Calculated properties

B1 La1 O3 (space group No. 167) / DFT-r2SCAN / magnetization M 0.00 μB/atom
Na3Li4Cu2Br11 (space group P-1) / DFT-r2SCAN / maximum on-site magnetic moment 0.49 Bohr magnetons / saturation magnetisation μ_0M_s 0.00 T / min(E_non-FM) − EFM -12 meV per magnetic atom
Sr6Ni2ReO12 (space group P1) / r2SCAN+U (remark: the magnetic order is undecided) / magnetization M 0.05 μB/atom
Fe1 Li1 P2 Zn1 (space group No. 115) / DFT-r2SCAN / volume 16.6 Å³ per atom
Be1 O4 S1 (space group No. 218) / DFT-r2SCAN / magnetization M 0.00 μB/atom
Ba2 Rh1 Se6 Ta1 (space group No. 164) / r2SCAN+rVV10 / magnetization M 0.00 μB/atom
CaSnBr4 (space group C2/m) / r2SCAN+rVV10 / density 4.01 g/cm³ / E_hull (compound itself excluded from the hull) 23 meV atom⁻¹ / crystal binding energy relative to isolated atoms 3.48 eV atom⁻¹
Cd2 Ge2 Sr1 (space group No. 139) / DFT-PBE / volume 24.7 Å³ per atom [experiment: volume 24.18 Å³/atom (diffraction)]
Mo3 Te6 Tl2 W3 (space group No. 174) / DFT-r2SCAN / volume 26.9 Å³ per atom
Ba1 Sn1 Sr1 (space group No. 62) / DFT-HSE06 / calculated bandgap 0.47 eV
F6 Fe2 Sr1 (space group No. 15) / r2SCAN+U / magnetization M 0.89 μB/atom
F1 La2 O4 Y1 (space group No. 166) / DFT-HSE06 / calculated minimum vertical gap between the valence and conduction bands 5.22 eV / density 5.92 g/cm³ / E_hull (compound itself excluded from the hull) 156 meV atom⁻¹